DFT results

Sr2ZrRuO6 (space group P4/mmm); DFT (PBEsol); V/N: 12.9 A^3/atom
α-CoSO4; PET-OMat-S (machine-learned potential); V/N: 11.5 A^3/atom [expt.: CoSO4 (Pnma): volume = 11.45 Å³/atom (diffraction)]
Lu (space group P63/mmc); r2SCAN meta-GGA; V/N: 29.0 A^3/atom [expt.: volume = 29.50 Å³/atom (diffraction)]
ordered Sn0.25Si0.75 (space group P-4m2); MACE-MPA-0 (machine-learned potential); V/N: 24.0 A^3/atom
TiHfCN (space group P4/mmm); r2SCAN meta-GGA; near-Fermi-level density of states (DOS, window half-width ≈ 0.2 eV): 0.276 states/eV per atom; average band velocity magnitude at E_F: 7.082 10⁵ m/s
Ge3N4 (space group I-43d); DFT (PBEsol) (remark: without LO-TO splitting); highest Γ-point phonon frequency: 823 cm-1 [expt.: Ge3N4 (Fd-3m): highest zone-centre phonon = 856 cm⁻¹ (powder, Raman spectroscopy)]
KBiTi2O6 (space group Amm2); LAK; CBM effective mass: 2.69 m_0
ordered ZnGa0.5Al1.5O4 (space group Cm), uniaxial strain ∥ [010]: +1%; DFT-LDA (remark: doubtful); m_h* (harmonic average over directions): 1.470 m_0
h-BN (space group P63/mmc), uniaxial strain ∥ [0001]: -1.5%; non-SCC DFTB+LJ (tight binding) (remark: doubtful); m_h* (harmonic average over directions): 0.944 m_0
Li4SrS2Br2 (space group P4/mmm); DFT (PBE); CBM effective mass: 0.65 m_0
ordered PdGe0.5Si0.5 (space group Pmc21); DFT (PBEsol); density ρ: 8.568 g/cm³; nearest-neighbor distance averaged over all atoms: 2.455 Å; unit-cell parameter a: 3.494 Å; lattice parameter b: 6.162 Å; c-axis length: 5.646 Å; average Pd-site bond length (10 nearest neighbors): 2.687 Å
gamma-Sn3N4; DFT (PBE); density ρ: 7.180 g/cm³; nearest-neighbor distance averaged over all atoms: 2.145 Å; unit-cell parameter a: 9.136 Å; shortest Sn nearest-neighbor distance: 2.122 Å [expt.: density = 7.42 g/cm³ (γ, spinel), a = 9.037 Å (γ, spinel)]
cubic perovskite PbTiO3, starting symmetry: Pmmm; SCAN; calculated smallest valence-to-conduction band gap at the same k-point: 1.985 eV
In2AsP (space group P-4m2), +2.4% biaxial strain in the (001) plane; DFT (PBEsol); V/N: 27.3 A^3/atom
C49-TiSi2, +1.5% (001) biaxial strain; PET-OMat-S (machine-learned potential); V/N: 14.7 A^3/atom [expt.: unstrained TiSi2 (Fddd): volume = 14.14 Å³/atom (diffraction)]
ordered ScIn0.5Al0.5O3 (space group R3); r2SCAN meta-GGA; V/N: 11.1 A^3/atom
ordered Cd0.25Hg0.25Zn0.5Se (space group P3m1); Stillinger-Weber (force field); compression modulus: 60 GPa
Ba2TiRuO6 (space group Fm-3m); DFT (PBEsol); ΔE_f: -2.56 eV/atom
antiperovskite Ti3AlN; PET-MAD-S 1.6 (machine-learned potential); lowest optical phonon frequency at Γ (imaginary shown as negative): 219.9 cm-1
Co2Ni2Cu4Al7 (space group P3m1), -3.6% (0001) biaxial strain; DFT-LDA; near-Fermi-level density of states (DOS, window half-width ≈ 0.4 eV): 0.680 states/eV per atom; spin polarization near the Fermi level: -42.22 %; highest spin magnetic moment among all atomic sites: 1.191 Bohr magnetons
PbCaHf2O6 (space group P4/mmm); DFT (PBE); CBM effective mass: 0.63 m_0
BaPbO3 (space group Imma), +1.6% (001) biaxial strain; PET-OMat-S (machine-learned potential); V/N: 16.8 A^3/atom [expt.: unstrained BaPbO3 (Imma): volume = 15.44 Å³/atom (diffraction)]
CoAl3 (space group P4/mmm), uniaxial strain ∥ [100]: -1.2%; PET-OMat-S (machine-learned potential); lowest optical phonon frequency at Γ (imaginary shown as negative): 68.00 cm-1
LiVO2 (space group I41/amd), uniaxial strain ∥ [110]: -1.2%; MACE-MPA-0 (machine-learned potential) (remark: doubtful); ΔE vs. the undeformed cell: 0.249 meV/atom; σ_uniaxial (tensile > 0): -0.656 GPa